ZnTi(BO3)2 in R-3; r²SCAN+U, scaled to measurement; energy of Mn²⁺'s emission from r2SCAN+U: 1.83 eV
Ge2AsTe3Cl in R-3m; r²SCAN+D4; density: 5.56 g/cm³; energy above competing phases: 81 meV/atom
MgSnO3 (magnesium metastannate) in P21/c; r²SCAN; formation energy: -2.28 eV per atom
Sr3Po2Br2 in R-3m; r²SCAN+rVV10; shear modulus: 11 GPa; Young's modulus: 28 GPa
LaPrNi8Ru2 in Pmma, (102) surface; r²SCAN; surface energy: 1.87 J/m²
Ge2W8Se13S16 in P-1; r²SCAN+rVV10; formation energy: -0.55 eV per atom
Th4Ga4Na2N5(0001) slab in P-3m1; r²SCAN+rVV10; surface energy: 0.28 J/m²
Ga2PdPr(131) slab in Cmcm; r²SCAN; work function: 3.61 eV
Cu4NbSi2 in P42/mnm; r²SCAN; density: 7.47 g/cm³; energy above competing phases: 53 meV/atom; cohesive energy: 4.70 eV/atom; states at Fermi level: 0.30 per eV per atom
ScSbSe3 in R3m; r²SCAN+rVV10; density: 5.24 g/cm³; energy above competing phases: 41 meV/atom; cohesive energy: 4.10 eV/atom
Y2CdSe4 in Cmc21; r²SCAN+rVV10; formation energy: -1.74 eV per atom
Cd3Mg2TeSe4 in I-4m2; r²SCAN+rVV10; volume: 28.8 Å³ per atom
Zn7CoSe8 in F-43m; r²SCAN; density: 5.27 g/cm³; energy above competing phases: 5 meV/atom; cohesive energy: 2.98 eV/atom
CaSr2GeI2 in C2/m; r²SCAN+rVV10; volume: 36.0 Å³ per atom
Cu3CsO2 in R-3m; r²SCAN+U+rVV10; net magnetic moment: 0.00 μB per atom
Sc2CuSr2BaLiO5Te2 in I-4m2; r²SCAN; density: 5.40 g/cm³; energy above competing phases: 39 meV/atom; cohesive energy: 5.40 eV/atom
GaAlTe2 in P63mc; r²SCAN+rVV10; volume: 30.8 Å³ per atom
BiAl7Zr2Ba2 in P-3m1; r²SCAN; shear modulus: 31 GPa; Young's modulus: 76 GPa
Pt7Rh7Ru2Ta4 in P4/mmm; r²SCAN; bulk modulus: 287 GPa
Cr2KTe4 in R-3m; r²SCAN+rVV10; volume: 27.6 Å³ per atom
chromium germanium carbide MAX phase in P63/mmc; r²SCAN; Young's modulus: 192 GPa [observed: Young's modulus = 245 GPa]
monoclinic MnLi2O3; r²SCAN+U; volume: 8.2 Å³ per atom [observed: volume = 8.24 Å³/atom (diffraction)]
NaBiO3 (sodium bismuthate) in P-1; r²SCAN+rVV10; net magnetic moment: 0.00 μB per atom
Li2ZnF4 in R-3, (0001) surface; r²SCAN; surface energy: 0.47 J/m²
LuBiB2O6 in R-3; HSE06; calculated least direct gap: 5.37 eV
AlLaTe in Cmcm; r²SCAN+rVV10; bulk modulus: 47 GPa
ZrAgKSeS2 in P21/m; r²SCAN; electronic permittivity by r2SCAN: 6.34
Zn4B6O12S in I-43m; r²SCAN; volume: 9.6 Å³ per atom [observed: volume = 9.67 Å³/atom (40 K, diffraction)]
LiGdHg14Be4Se20 in P1, (11-1) surface; r²SCAN+rVV10; surface energy: 0.45 J/m²
CsCuSc2Se4 in Cmcm; r²SCAN+rVV10; net magnetic moment: 0.00 μB per atom
Sc2Ca2O5 in R-3m; r²SCAN+rVV10; volume: 12.1 Å³ per atom
CoTi2(110) slab in I4/mmm; r²SCAN; work function: 4.02 eV